According to HSEsol, Ba1 Ga2 Ge1 In1 in #44 has a computed energy gap of 0.00 eV.

At the HISS level, Ge1 Li2 Pb1 S3 Se1 in #8 shows a computed energy gap of 3.06 eV.

According to GW (G0W0 from r2SCAN), zinc-blende aluminum antimonide (sheared by +0.75% between the [110] and [001] axes) has a computed energy gap of 1.88 eV. When unstrained AlSb (zincblende, F-43m) is measured, the band gap is 1.62 eV.

At the HSE06 level, Al1 Cl6 Na1 Rb2 in #225 shows a computed energy gap of 5.62 eV.

At the evGW0@r2SCAN level, Al2 B1 Ga3 P6 in #156 (in the Ga<sub>3</sub>Al<sub>2</sub>BAs<sub>6</sub> lattice) shows a computed energy gap of 1.38 eV.

At the HSE06 level, YLuCo4Ge4 in Cmmm shows a computed energy gap of 0.00 eV.

At the HSE12s level, ditantalum boride (Ta<sub>2</sub>B) in #160 (in the Zr<sub>2</sub>B lattice) shows a computed energy gap of 0.00 eV. In experiments on unstrained Ta2B (C16 (Al2Cu type), I4/mcm), the band gap is 0 eV (a metal, no gap).

At the HSE06 level, Al1 Mg1 Sc2 in #225 shows a computed energy gap of 0.00 eV.

At the DSH level, Ag1 I6 La1 Na2 in #164 shows a computed energy gap of 5.65 eV.

According to PBEsol, V1 Zr5 in #12 has a computed energy gap of 0.00 eV.

At the HSE06 level, Ag2 Cu1 Ni3 O6 in #12 shows a computed energy gap of 0.00 eV.

At the GW (G0W0 from HSE06) level, Be2 Br1 Cl5 Rb2 in #8 shows a computed energy gap of 7.91 eV.

According to r2SCAN, hexagonal InFeO<sub>3</sub> (P = 3 GPa) (remark: not the ground state) has a computed energy gap of 0.18 eV.

At the LC-ωPBE level, Hg5 Mg1 Se4 Te2 in #156 shows a computed energy gap of 4.16 eV.

According to HSE06, magnesium telluride (MgTe) in #136 has a computed energy gap of 3.28 eV. In experiments on MgTe (F-43m), the band gap is 3.6 eV.

According to optPBE-vdW, Mg1 Se2 Zn1 in #160 ((0001) plane strained biaxially by +3%) has a computed energy gap of 1.19 eV.

According to HSE06, Ni2Pt in P-3m1 has a computed energy gap of 0.00 eV.

According to M06, lanthanum indate (LaInO<sub>3</sub>) in #194 ((0001) plane strained biaxially by +1.2%) has a computed energy gap of 3.96 eV.

At the r2SCAN level, S2 Se1 Sn4 Te1 in #160 shows a computed energy gap of 0.00 eV.

At the r2SCAN+D3(BJ)-ATM+SOC level, Au1 Cu1 Rb2 Se2 in #12 (+1% [001] uniaxial strain) shows a computed energy gap of 1.57 eV.

At the DD-r2SCANH level, SbSBr in C2/m (at 2 GPa) shows a computed energy gap of 2.27 eV. Experimentally, SbSBr (Pnma) at ambient pressure has an optical gap of 2.2 eV (approximate, light absorption).

At the r2SCAN+D3(BJ) level, orthorhombic antimony(III) sulfide (+4.5% (001) biaxial strain, out-of-plane dimension fixed) shows a computed energy gap of 1.36 eV. In the lab, unstrained Sb2S3 (Pnma) shows a band gap of 1.7 eV (0 K).

According to HISS, C1 Hf1 Nb1 S1 in #187 has a computed energy gap of 0.00 eV.

At the HSE06 level, Ge1 Pd5 Ru1 Si2 in #38 shows a computed energy gap of 0.00 eV.